At the PBEsol+D3 level, ordered Sr₀.₅Ca₀.₅S [P4/mmm, tetragonal] shows a hole effective mass (harmonic mean over directions) of 0.460 mₑ, a G_VRH of 38.50 GPa, a Hill Young's modulus E_H of 94.66 GPa, a single-crystal elastic constant C11 of 106.8 GPa and a single-crystal elastic constant C12 of 50.03 GPa.
According to MACE-MPA-0 (machine-learned potential), InGaAlN3 [P3m1] (-2.4% uniaxial strain along [0001]) has an atomic volume of 12.4 Å³ per atom.
According to DFT-PBEsol, TaVO5 [Pmn21] (on the lattice of TaNbO5) has a calculated electronic band gap of 1.60 eV.
According to PBE+D3(BJ), SnSiS2Te2 [Pm] has a D(E) averaged from about 0.2 eV below to about 0.2 eV above E_F of 0.374 states/eV per atom.
At the DFT-PBE level, Zr₂SrBaO₆ [P4/mmm, tetragonal] (remark: without LO-TO splitting) shows an ω_max(Γ) of 728 1/cm.
According to rev-vdW-DF2, a two-dimensional structure of MoTaS₄ has a D(E) averaged from about 0.2 eV below to about 0.2 eV above E_F of 0.449 states/eV per atom.
At the SevenNet-l3i5 (machine-learned potential) level, YSi₂TaO₈ [I-4m2, tetragonal] (+1% uniaxial strain along [100]) shows an atomic volume of 11.4 Å³ per atom.
At the DFT (LDA) level, ZrN [P6₃/mmc, hexagonal] (remark: doubtful) shows a mean magnitude of the group velocity on the Fermi surface of 4.791 10⁵ m/s.
According to MACE-MPA-0 (machine-learned potential), WTeO₆ [P4/mmm, tetragonal] has an atomic volume of 14.1 Å³ per atom.
At the WC level, Hf3NbC4 [Pm-3m] shows a D(E) averaged from about 0.2 eV below to about 0.2 eV above E_F of 0.204 states/eV per atom.
At the DFT-PBEsol level, cubic HfO₂ [Fm-3m, cubic] shows a ρ of 11.05 g/cm^3, a nearest-neighbor distance averaged over all atoms of 2.174 Å, a length of lattice vector a of 5.020 Å and an average Hf-site bond length (8 nearest neighbors) of 2.174 Å. When it is measured, the density is 10.43 g/cm³ (cubic) and a = 5.12 Å (fluorite).
According to DFT-PBEsol, CsCdBr3 [P63/mmc] has a lowest optical phonon frequency at Γ (imaginary shown as negative) of 20.65 1/cm, a mean electronic dielectric constant ε_∞ of 3.568, a mean long-wavelength refractive index of 1.889 and a Δn (n_e − n_o) of 0.044. As measured, CsCdBr3 (P63/mmc) has a refractive index of 1.76 (hexagonal, at 1000 nm).
At the rSCAN level, simple cubic Bi [Pm-3m, cubic] (remark: doubtful) shows a mean magnitude of the group velocity on the Fermi surface of 17.56 10⁵ m/s.
According to MACE-MPA-0 (machine-learned potential), FeSiAs [F-43m] has an atomic volume of 14.0 Å³ per atom.
According to PET-OMat-S (machine-learned potential), Pt₄Co₂Fe [R-3m, rhombohedral] has a G_VRH of 87.72 GPa, a Hill Young's modulus E_H of 229.3 GPa, a single-crystal elastic constant C11 of 349.6 GPa, a single-crystal elastic constant C12 of 140.5 GPa, a single-crystal elastic constant C13 of 117.4 GPa and a single-crystal elastic constant C33 of 333.6 GPa.
According to DFT-PBEsol, a sheet of PtSe2 (-0.5% uniaxial strain in its plane, at right angles to a shortest lattice vector) has a conduction band minimum below the vacuum level of 4.36 eV.
According to DFT (LDA), AlIr [R-3m] has an atomic volume of 13.7 Å³ per atom.
According to DFT (LDA), HgCsCl₃ [Pm-3m, cubic] (on the lattice of CsPbCl3) (remark: doubtful) has a D(E) averaged from about 0.2 eV below to about 0.2 eV above E_F of 0.090 states/eV per atom.
According to PET-OMAD-S (machine-learned potential), AgPd2Sn [F-43m] has an E_form of -0.29 eV atom⁻¹.
According to DFT-PBEsol, TaPb₂ScO₆ [Amm2, orthorhombic] (+0.5% uniaxial strain along [001]) has an atomic volume of 13.6 Å³ per atom.
According to PBE+D4, CdI2-type MgBr₂ (remark: without LO-TO splitting) has an ω_max(Γ) of 302 1/cm.
At the DFT-PBE level, SnGe₂Se₃ [Cm, monoclinic] (+3% shear strain between [001] and [010]) shows a calculated lowest direct band-gap energy E_dir of 0.458 eV.
At the RPBE level, Sn2SeTe3 [Pm] shows a calculated electronic band gap of 0.00 eV.
At the DFT-r2SCAN level, polar orthorhombic ZrO₂ (-1.2% uniaxial strain along [100]) shows an atomic volume of 11.3 Å³ per atom. In experiments on unstrained ZrO2 (Pca21), the volume is 11.28 Å³/atom (diffraction).